Simulation summary

Ba5Ta4O15 [P-3m1]; DFT-HSE06; cell length a 5.790 Å; c 11.86 Å; calculated density 7.958 g cm⁻³; average distance from each atom to its closest neighbor 2.090 Å; minimum distance from Ta to its nearest neighbors 1.846 Å; distance from Ta to its farthest first-shell neighbor 2.073 Å; vs experiment: a = 5.776, c = 11.82 Å (5H)
Sn3Ge4C [P3m1], at 6 GPa; DFT-r2SCAN; cell length a 3.940 Å; c 13.24 Å; calculated density 6.146 g cm⁻³; average distance from each atom to its closest neighbor 2.335 Å; minimum distance from C to its nearest neighbors 1.986 Å; distance from C to its farthest first-shell neighbor 1.986 Å
K₄SSe [R3̄m]; DFT-r2SCAN; cell length a 5.335 Å; c 26.13 Å; calculated density 2.068 g cm⁻³; average distance from each atom to its closest neighbor 3.231 Å; average distance from K to its 4 nearest neighbors 3.267 Å
La₂Pd₂Sn [Immm]; DFT-r2SCAN; cell length a 4.734 Å; b-axis lattice constant 6.021 Å; c 8.577 Å; calculated density 8.277 g cm⁻³; average distance from each atom to its closest neighbor 2.880 Å
AsCo₂S₂Sb [P2₁]; DFT-HSE06; cell length a 5.687 Å; b-axis lattice constant 5.687 Å; c 5.696 Å; calculated density 6.828 g cm⁻³; average distance from each atom to its closest neighbor 2.306 Å; β angle of the conventional unit cell 90.64 degrees
MoS₂Se₆W₃ [P3m1], +0.75% biaxial strain in the (0001) plane; r2SCAN+D3(BJ); cell length a 3.287 Å; c 25.73 Å; calculated density 8.174 g cm⁻³; average distance from each atom to its closest neighbor 2.502 Å; minimum distance from Se to its nearest neighbors 2.522 Å; distance from Se to its farthest first-shell neighbor 2.526 Å
cubic inverse perovskite Ca₃GeO; DFT-r2SCAN; cell length a 4.704 Å; calculated density 3.331 g cm⁻³; average distance from each atom to its closest neighbor 2.547 Å; average distance from Ca to its 2 nearest neighbors 2.352 Å; vs experiment: a = 4.728 Å (diffraction)
Sr3AsCl3 [Pm-3m]; DFT-r2SCAN; cell length a 6.090 Å; calculated density 3.265 g cm⁻³; average distance from each atom to its closest neighbor 3.045 Å
MgRh₅ [P6̄2m], -1% biaxial strain in the (0001) plane; DFT-r2SCAN; cell length a 4.670 Å; c 4.413 Å; calculated density 10.73 g cm⁻³; average distance from each atom to its closest neighbor 2.678 Å; minimum distance from Rh to its nearest neighbors 2.664 Å; distance from Rh to its farthest first-shell neighbor 2.762 Å
MoS₆V₂ [R3̄]; rVV10; cell length a 5.604 Å; c 17.71 Å; calculated density 4.036 g cm⁻³; average distance from each atom to its closest neighbor 2.383 Å
AlBN₂ [Pmn2₁], -1.5% biaxial strain in the (001) plane; DFT-r2SCAN; cell length a 2.788 Å; b-axis lattice constant 4.941 Å; c 4.562 Å; calculated density 3.478 g cm⁻³; average distance from each atom to its closest neighbor 1.628 Å; minimum distance from N to its nearest neighbors 1.530 Å
Mg₃S₅Se₃Zn₅ [P3m1]; DFT-r2SCAN; cell length a 3.957 Å; c 25.85 Å; calculated density 3.775 g cm⁻³; average distance from each atom to its closest neighbor 2.402 Å
AgNb₅ [Cmmm], +1.5% uniaxial strain along [100]; DFT-r2SCAN; cell length a 4.758 Å; b-axis lattice constant 13.49 Å; c 3.355 Å; calculated density 8.830 g cm⁻³; average distance from each atom to its closest neighbor 2.783 Å; minimum distance from Nb to its nearest neighbors 2.761 Å
Al₃AsInP₃ [P3m1]; DFT-r2SCAN; cell length a 3.973 Å; c 13.09 Å; calculated density 3.375 g cm⁻³; average distance from each atom to its closest neighbor 2.407 Å
CaCl₂I₂Rb₂ [I4/mmm], at 1.5 GPa; DFT-r2SCAN; cell length a 5.270 Å; c 17.98 Å; calculated density 3.563 g cm⁻³; average distance from each atom to its closest neighbor 3.018 Å; minimum distance from Ca to its nearest neighbors 2.635 Å; distance from Ca to its farthest first-shell neighbor 2.635 Å
Cu₄Ni [C2/m]; DFT-PBEsol; cell length a 4.319 Å; b-axis lattice constant 2.506 Å; c 10.33 Å; calculated density 9.381 g cm⁻³; average distance from each atom to its closest neighbor 2.486 Å; average distance from Ni to its 12 nearest neighbors 2.490 Å
LiPS [P2₁/m]; DFT-r2SCAN (remark: doubtful); cell length a 4.585 Å
MgHfN2 [R-3m], at 10 GPa; DFT-r2SCAN; cell length a 3.131 Å; c 15.03 Å; calculated density 9.015 g cm⁻³; average distance from each atom to its closest neighbor 2.185 Å; minimum distance from Hf to its nearest neighbors 2.171 Å; distance from Hf to its farthest first-shell neighbor 2.171 Å
HgMgTe₂ [Pmn2₁], at 1 GPa; DFT-r2SCAN; cell length a 4.590 Å; b-axis lattice constant 9.112 Å; c 6.459 Å; calculated density 5.901 g cm⁻³; average distance from each atom to its closest neighbor 2.785 Å
BaSnZnSb2 [Cmc21], at 1 GPa; DFT-r2SCAN; cell length a 4.740 Å; b-axis lattice constant 17.68 Å; c 7.380 Å; calculated density 6.067 g cm⁻³; average distance from each atom to its closest neighbor 2.946 Å; minimum distance from Sn to its nearest neighbors 2.963 Å
marcasite-type iron diselenide, at 2 GPa; DFT-r2SCAN; cell length a 4.758 Å; b-axis lattice constant 5.731 Å; c 3.564 Å; calculated density 7.307 g cm⁻³; average distance from each atom to its closest neighbor 2.348 Å; minimum distance from Fe to its nearest neighbors 2.348 Å; vs experiment: FeSe2 (Pnnm): a = 4.788, b = 5.778, c = 3.582 Å (198 K, diffraction, on the paper's own axes); FeSe2 (ferroselite, Pnnm) at ambient pressure: density 7.07 g/cm³ (calculated from unit cell, X-ray density)
HfMgNi₄ [F4̄3m]; DFT-r2SCAN; cell length a 6.777 Å; calculated density 9.339 g cm⁻³; average distance from each atom to its closest neighbor 2.525 Å
Ba₂LaO₆Ta [R3̄], -3% biaxial strain in the (0001) plane; DFT-r2SCAN; cell length a 5.972 Å; c 15.42 Å; calculated density 7.222 g cm⁻³; average distance from each atom to its closest neighbor 2.162 Å; minimum distance from O to its nearest neighbors 1.989 Å; distance from O to its farthest first-shell neighbor 1.989 Å
SeTa₂ [P4/nmm], -1.6% uniaxial strain along [110]; r2SCAN+D3(BJ); cell length a 3.343 Å; c 9.967 Å; calculated density 13.15 g cm⁻³; average distance from each atom to its closest neighbor 2.690 Å; minimum distance from Ta to its nearest neighbors 2.637 Å; distance from Ta to its farthest first-shell neighbor 3.343 Å; vs experiment: unstrained SeTa2 (P4/nmm): a = 3.375, c = 9.832 Å (diffraction)
Na₂SbTe₄Y [P2/m]; DFT-r2SCAN; cell length a 7.697 Å; b-axis lattice constant 4.417 Å; c 7.915 Å; calculated density 4.998 g cm⁻³; average distance from each atom to its closest neighbor 3.128 Å; β angle of the conventional unit cell 108.7 degrees
post-perovskite magnesium metagermanate, +1.5% uniaxial strain along [010]; DFT-r2SCAN; cell length a 2.807 Å; b-axis lattice constant 9.482 Å; c 6.907 Å; calculated density 5.236 g cm⁻³; average distance from each atom to its closest neighbor 1.932 Å; minimum distance from O to its nearest neighbors 1.898 Å; vs experiment: unstrained MgGeO3 (ilmenite, R-3): density 4.97 g/cm³
AsGa₃InSb₃ [Cm], at 1.5 GPa; DFT-r2SCAN; cell length a 6.223 Å; b-axis lattice constant 5.438 Å; c 10.79 Å; calculated density 6.953 g cm⁻³; average distance from each atom to its closest neighbor 2.753 Å; minimum distance from Ga to its nearest neighbors 2.647 Å
AuPS₂ [Pm], -1% biaxial strain in the (100) plane; HSE06+D3; cell length a 5.537 Å; b-axis lattice constant 3.183 Å; c 5.485 Å; calculated density 5.347 g cm⁻³; average distance from each atom to its closest neighbor 2.097 Å; minimum distance from P to its nearest neighbors 1.991 Å
Au₂InSb [R3̄m], +1.6% uniaxial strain along [1-100]; DFT-r2SCAN; cell length a 4.220 Å; c 18.09 Å; calculated density 11.44 g cm⁻³; average distance from each atom to its closest neighbor 2.846 Å; minimum distance from Sb to its nearest neighbors 2.851 Å; distance from Sb to its farthest first-shell neighbor 2.856 Å
GeS₂ (germanium disulfide) [I4̄2d], -1.2% biaxial strain in the (110) plane; DFT-HSE06; cell length a 5.730 Å; c 8.904 Å; calculated density 3.107 g cm⁻³; average distance from each atom to its closest neighbor 2.222 Å; minimum distance from Ge to its nearest neighbors 2.222 Å; distance from Ge to its farthest first-shell neighbor 2.224 Å; vs experiment: unstrained GeS2 (II, I-42d): a = 5.48, c = 9.14 Å; unstrained GeS2 (orthorhombic, Fdd2): density 3.01 g/cm³
AlB2-type yttrium diboride [P6/mmm]; DFT-r2SCAN; cell length a 3.301 Å; c 3.863 Å; calculated density 5.036 g cm⁻³; average distance from each atom to its closest neighbor 2.175 Å; average distance from Y to its 12 nearest neighbors 2.713 Å; vs experiment: a = 3.304, c = 3.843 Å (polycrystal, X-ray diffraction), density 5.05 g/cm³ (AlB2 type, calculated from the unit cell)
GeSe₃Sn₂ [P3m1], -0.8% biaxial strain in the (11-20) plane; DFT-PBEsol; cell length a 4.088 Å; c 10.06 Å; calculated density 6.196 g cm⁻³; average distance from each atom to its closest neighbor 2.856 Å; minimum distance from Ge to its nearest neighbors 2.783 Å; distance from Ge to its farthest first-shell neighbor 2.845 Å